Calculated properties

Q: What does optB88-vdW give for 2H-silver ((10-10) in-plane biaxial strain of +1.2%) (remark: without LO-TO splitting)?
A: The highest optical phonon frequency at Γ is 175 cm⁻¹.

Q: What does SevenNet-0 (machine-learned potential) give for ZrNbSrBaO₆ (Pmmm) (remark: without LO-TO splitting)?
A: The highest optical phonon frequency at Γ is 645 cm⁻¹.

As measured, HgSe (F-43m) has a highest zone-centre phonon of 132 cm⁻¹ (far-infrared reflectivity).
Q: What does PBE give for HgSe (mercury selenide) (P3₂21) (remark: without LO-TO splitting)?
A: The highest optical phonon frequency at Γ is 222 cm⁻¹.

When TiO2 (rutile, P42/mnm) at ambient pressure is measured, the highest zone-centre phonon is 826 cm⁻¹ (Raman).
Task: estimate the PBE result for TiO₂ (titanium dioxide) (Fd-3m) (at a pressure of 1.5 GPa) (remark: without LO-TO splitting).
Answer: highest optical phonon frequency at Γ 993 cm⁻¹

Task: estimate the r²SCAN result for L12 TaIr3 (Pm-3m) (+2.25% biaxial strain in the (001) plane) (remark: without LO-TO splitting).
Answer: highest optical phonon frequency at Γ 171 cm⁻¹

Task: estimate the r²SCAN result for GaTi (P4/nmm) (with the lattice vectors of TiAl) (remark: without LO-TO splitting).
Answer: highest optical phonon frequency at Γ 228 cm⁻¹

Task: estimate the GFN1-xTB (tight binding) result for Al₄NPAs₂ (Cm) (remark: without LO-TO splitting).
Answer: highest optical phonon frequency at Γ 483 cm⁻¹

Task: estimate the PET-OMAD-S+D3(BJ) (machine-learned potential) result for ZrPCl (P3m1) (+1.2% biaxial strain in the (0001) plane) (remark: without LO-TO splitting).
Answer: highest optical phonon frequency at Γ 346 cm⁻¹

Task: estimate the Stillinger-Weber (force field) result for a 2D sheet of ordered W₀.₅Mo₀.₅Se₂ (uniaxial strain of +0.75% in the sheet plane, transverse to the shortest primitive vector) (remark: without LO-TO splitting).
Answer: highest optical phonon frequency at Γ 392 cm⁻¹

Task: estimate the SevenNet-0 (machine-learned potential) result for NiCoRuSi₆ (I4mm) (remark: without LO-TO splitting).
Answer: highest optical phonon frequency at Γ 361 cm⁻¹

In experiments on Ga3P2Sb (alloy, F-43m), the highest zone-centre phonon is 335 cm⁻¹ (film, Raman scattering).
Q: What does PBEsol give for Ga3P2Sb (P3m1) (on the lattice of In3P2Sb) (remark: without LO-TO splitting)?
A: The highest optical phonon frequency at Γ is 275 cm⁻¹.

Q: What does PET-OMAD-S (machine-learned potential) give for Ge₃C (P2₁/m) (remark: without LO-TO splitting)?
A: The highest optical phonon frequency at Γ is 675 cm⁻¹.

In experiments on AlN (F-43m), the highest zone-centre phonon is 646 cm⁻¹ (film, infrared spectroscopic ellipsometry).
Task: estimate the PBEsol result for wurtzite AlN (P63mc) (+2% uniaxial strain along [11-20]) (remark: without LO-TO splitting).
Answer: highest optical phonon frequency at Γ 710 cm⁻¹

Task: estimate the PBEsol result for cristobalite-type boron phosphate (I-4) ((001) in-plane biaxial strain of -1.6%) (remark: without LO-TO splitting).
Answer: highest optical phonon frequency at Γ 1093 cm⁻¹

Task: estimate the MACE-MPA-0 (machine-learned potential) result for ZnCaO₂ (R-3m) (remark: without LO-TO splitting).
Answer: highest optical phonon frequency at Γ 526 cm⁻¹

Q: What does PBEsol give for a 2D sheet of ordered AlSe₀.₅S₀.₅ (remark: without LO-TO splitting)?
A: The highest optical phonon frequency at Γ is 474 cm⁻¹.

Task: estimate the rVV10 result for a sheet of WS2 (+1.5% biaxial strain in its plane) (remark: without LO-TO splitting).
Answer: highest optical phonon frequency at Γ 407 cm⁻¹

Task: estimate the PET-OMat-S (machine-learned potential) result for In₂Ni₉Nb (P4/mmm) (remark: without LO-TO splitting).
Answer: highest optical phonon frequency at Γ 262 cm⁻¹

Q: What does PBEsol give for In₂SrAs₂ (P6₃/mmc) ([11-20] axis strained uniaxially by -2.4%) (remark: without LO-TO splitting)?
A: The highest optical phonon frequency at Γ is 208 cm⁻¹.

Task: estimate the PET-OMat-S (machine-learned potential) result for TiNbN₂Br₂ (P-6m2) (remark: doubtful: it relaxed to a cell whose proportions differ from the given one's by over 8%; without LO-TO splitting).
Answer: highest optical phonon frequency at Γ 784 cm⁻¹

Q: What does SevenNet-l3i5 (machine-learned potential) give for ordered Mg₀.₅Cd₀.₅Te (P-4m2) ([001] axis strained uniaxially by +1.2%) (remark: without LO-TO splitting)?
A: The highest optical phonon frequency at Γ is 228 cm⁻¹.

Q: What does PET-MAD-S 1.6+D3(BJ) (machine-learned potential) give for KGaSTe (R3m) (remark: without LO-TO splitting)?
A: The highest optical phonon frequency at Γ is 474 cm⁻¹.

Q: What does PBE give for HfZrO4 (P-4m2) (-0.75% biaxial strain in the (001) plane) (remark: without LO-TO splitting)?
A: The highest optical phonon frequency at Γ is 656 cm⁻¹.

Q: What does PET-MAD-S 1.6 (machine-learned potential) give for Pb2Si3Ge5 (I-4m2) (remark: without LO-TO splitting)?
A: The highest optical phonon frequency at Γ is 376 cm⁻¹.

When unstrained AgCl (Fm-3m) is measured, the highest zone-centre phonon is 105 cm⁻¹ (290 K, far-infrared reflection).
Q: What does r2SCAN+D4 give for rock-salt silver chloride (Fm-3m) ([001] axis strained uniaxially by -1.5%) (remark: without LO-TO splitting)?
A: The highest optical phonon frequency at Γ is 142 cm⁻¹.

In the lab, unstrained H2CdO2 (P-3m1) shows a highest zone-centre phonon of 3607 cm⁻¹ (powder, infrared absorption).
Q: What does MACE-MPA-0+D3(BJ) (machine-learned potential) give for H2CdO2 (P-3m1) (-1.5% uniaxial strain along [0001], other dimensions held) (remark: without LO-TO splitting)?
A: The highest optical phonon frequency at Γ is 3714 cm⁻¹.

Q: What does PET-OMAD-S (machine-learned potential) give for VSi (Cmmm) (with the lattice vectors of TiSi) (remark: without LO-TO splitting)?
A: The highest optical phonon frequency at Γ is 314 cm⁻¹.

Task: estimate the LDA result for ScAlN2 (P4/mmm) (-1.6% biaxial strain in the (110) plane) (remark: without LO-TO splitting).
Answer: highest optical phonon frequency at Γ 693 cm⁻¹

Q: What does Stillinger-Weber (force field) give for ordered Hg₀.₅Zn₀.₅S (P3m1) ((10-10) in-plane biaxial strain of -0.5%) (remark: without LO-TO splitting)?
A: The highest optical phonon frequency at Γ is 453 cm⁻¹.

Q: What does LDA give for a sheet of GeSe (remark: without LO-TO splitting)?
A: The highest optical phonon frequency at Γ is 248 cm⁻¹.

Experiment gives unstrained SiO2 (P3221) a highest zone-centre phonon of 1157 cm⁻¹ (1.5 K, infrared reflectivity fit).
Task: estimate the PBEsol result for α-quartz silica ([0001] axis strained uniaxially by -1.2%) (remark: without LO-TO splitting).
Answer: highest optical phonon frequency at Γ 1138 cm⁻¹

Q: What does PBE give for Hf₂Pd (Fm-3m) (with the lattice vectors of PdAl₂) (remark: without LO-TO splitting)?
A: The highest optical phonon frequency at Γ is 230 cm⁻¹.